DFT results

| Formula | Symmetry | Functional | Result | expt. |
|---|---|---|---|---|
| Ge2N3H | Cmc21 | r2SCAN | E(VB) − E(VB−1) 0.00 eV | - |
| Pr9Sb5O5 | P4/n | r2SCAN+rVV10 | mean atomic volume 26 Å^3/atom | volume = 25.15 Å³/atom (296 K, diffraction) |